NbTi7N8 [#225] by r2SCAN => ρ(300 K) 27.0 uOhm cm
AuRh2La2 [#65] by r2SCAN => ρ(300 K) 50.0 uOhm cm
TiGa2 [I41/amd] by r2SCAN => ρ(300 K) 21.0 uOhm cm
Nb3Sb [#223] by PBEsol+SOC => ρ(300 K) 65.0 uOhm cm [measured: resistivity 72 μΩ cm (single crystal, 300 K, four-probe ac)]
MnYC2 [#63] by PBEsol => ρ(300 K) 33.0 uOhm cm
antiperovskite AlLa3N [#221] by r2SCAN => ρ(300 K) 40.0 uOhm cm
Sc2Ir5P2 [P4/mmm] by r2SCAN => ρ(300 K) 24.0 uOhm cm
NiThSi [#109] by PBEsol+SOC => ρ(300 K) 93.0 uOhm cm
Fe4MnNb [#216] by PBEsol => ρ(300 K) 21.0 uOhm cm
In6PtSr [#123] by r2SCAN => ρ(300 K) 17.0 uOhm cm
Pt3NiFe2 [#65] by PBEsol => ρ(300 K) 4.9 uOhm cm
Al4ZrC4 [#164] by r2SCAN => ρ(300 K) 96.0 uOhm cm
A15 V3Ir [Pm-3n] by PBEsol+SOC => ρ(300 K) 27.0 uOhm cm
Ir3Cr [#221] by PBEsol => ρ(300 K) 8.4 uOhm cm
WTa [#227] by r2SCAN => ρ(300 K) 7.1 uOhm cm
Nb3B2 [#127] by r2SCAN => ρ(300 K) 8.8 uOhm cm [measured: resistivity 45 μΩ cm (300 K)]
HgZr3 [#223] by r2SCAN => ρ(300 K) 28.0 uOhm cm
sudburyite (PdSb) [P63/mmc] by PBEsol+SOC => ρ(300 K) 15.0 uOhm cm
GaNiEr [#62] by r2SCAN => ρ(300 K) 44.0 uOhm cm
delafossite PdCoO2 [#166] by r2SCAN => ρ(300 K) 5.2 uOhm cm [measured: resistivity 1070 μΩ cm (single crystal, along c, 300 K)]
Ir2Mg [#194] by r2SCAN => ρ(300 K) 37.0 uOhm cm
Nb3Ba4O10 [#139] by r2SCAN => ρ(300 K) 20.0 uOhm cm
SnPtSm [#189] by r2SCAN => ρ(300 K) 36.0 uOhm cm
NaCl-type ScP by r2SCAN => ρ(300 K) 16.0 uOhm cm